Calculated properties

## Pt$_4$VSSe$_9$ (P3m1, no. 156), point defect As$_{Se}$ (site 8 of 9), 1 out of 27
PET-OMat-S (machine-learned potential) results
remark: doubtful: it includes the strain energy of another functional's geometry
substitution energy: 0.44 eV

## wurtzite gallium arsenide, point defect Li$_{Ga}$, 1 out of 18
MACE-MPA-0 (machine-learned potential) results
substitution energy: 0.51 eV

## V2Ir3Zn (P4/mmm), Al substituting for Zn, 1 in 4
r²SCAN results
substitution energy: -1.28 eV

## La4SSe5 (Immm)
PBEsol results
bulk modulus: 55 GPa

## PtTaSe$_2$Te$_2$ (P-3m1, no. 164), point defect Bi$_{Se}$, 1 out of 8
HSE06 results
remark: doubtful: it includes the strain energy of another functional's geometry
substitution energy: 0.64 eV

## BiSc$_5$Se$_4$ (Immm, no. 71)
r²SCAN+SOC results
density of states within about 0.4 eV of the Fermi level: 0.585 states/eV per atom

## Cs2KIrH6 (Fm-3m), (110) surface, 12.4 Å film
LDA results
remark: doubtful: it includes the strain energy of another functional's geometry
surface energy: 0.38 J/m2

## Ba2NbN3 (C2/c)
HSE06 results
shortest distance between two atoms: 1.888 Å

## cubic Laves phase Ir$_2$Sc, point defect Nb$_{Sc}$, 1 out of 8
r²SCAN results
lattice constant a: 7.361 Å
mean distance from the doped site to its 16 nearest neighbours: 3.057 Å
change in volume per atom: -0.472 %

## Ir$_3$AgLa$_2$Ge$_4$ (C222, no. 21), point defect Mn$_{Ir}$ (4-fold site), 1 out of 9
MACE-MPA-0 (machine-learned potential) results
substitution energy: 0.54 eV

## GaZn$_2$Ti$_3$ (C2/m, no. 12), point defect Si$_{Ga}$, 1 out of 6
LDA results
remark: doubtful: it includes the strain energy of another functional's geometry
substitution energy: -0.33 eV

## Ga$_4$CuCo$_5$ (P4/mmm, no. 123)
HSE12s results
computed band gap: 0.00 eV

## ScGeTe$_3$ (P2$_1$/m, no. 11), ultrathin sheet, 2L
TM results
work function: 5.30 eV

## YbPdBi (F-43m), (110) surface, 9.4 Å film
PBEsol results
work function: 3.77 eV

## Al$_4$Au$_8$Y (P-1, no. 2), neutral point defect Y$_{Au}$ (next to 4 Al, 5 Au and 1 Y), calculated in a cell of 26 atoms
r²SCAN+SOC results
density of states within about 0.4 eV of the Fermi level: 0.304 states/eV per atom

## stishovite (silica), (101) surface, d$_{slab}$ = 9.0 Å
HSE06 results
computed smallest direct gap: 6.097 eV
measured: bulk SiO2 (P42/mnm): optical gap 8.75 eV (single crystal, 290 K, optical absorption threshold)

## TcCs$_2$Br$_4$I$_2$ (I4/mmm, no. 139)
rev-vdW-DF2 results
remark: doubtful: it includes the strain energy of another functional's geometry
formation energy: -1.19 eV/atom

## Ga$_2$ZnMgSr (I-4m2, no. 119)
PBEsol results
formation energy: -0.35 eV/atom

## PdIrRu (P3m1, no. 156)
PET-OMAD-S (machine-learned potential) results
lowest optical phonon at the zone centre (negative if imaginary): 58.64 cm⁻¹

## CrS2 (R3m), neutral Cr vacancy, 48-atom cell
TM results
remark: doubtful
net spin moment of the cell: 4.001 μB
largest spin moment on one atom: 1.014 μB

## GaFe$_4$Sc (F-43m, no. 216), point defect W$_{Sc}$, 1 out of 4
OFR2 results
remark: doubtful: it includes the strain energy of another functional's geometry
substitution energy: 1.04 eV

## Ti3WAl2C2 (P3m1), neutral C vacancy (next to 6 Ti), 32-atom cell, from the pure elements
AM05 results
remark: doubtful: it includes the strain energy of another functional's geometry
formation energy: 3.03 eV

## V2GaC (P63/mmc)
HSE06 results
density of states within about 0.4 eV of the Fermi level: 0.401 states/eV per atom

## Mn2B (I4/mcm), (100) surface, 5.0 Å film
PBEsol results
surface energy: 4.15 J/m2